Computed values

Formula, Symmetry, observed, Theory, Bulk modulus K [GPa]
delafossite ScAgO2, R-3m, -, DFT (PBEsol), 137
Sc2ZnO4, "Fd-3m, No. 227", -, DFT (PBE), 148
Co3IrSi4, "R3, No. 146", -, GFN1-xTB (tight binding), 172
zirconium germanate, "Cmmm, No. 65", ZrGeO4 (I41/a): bulk modulus = 238 GPa (high-pressure angle-dispersive powder X-ray diffraction), DFT (PBE), 198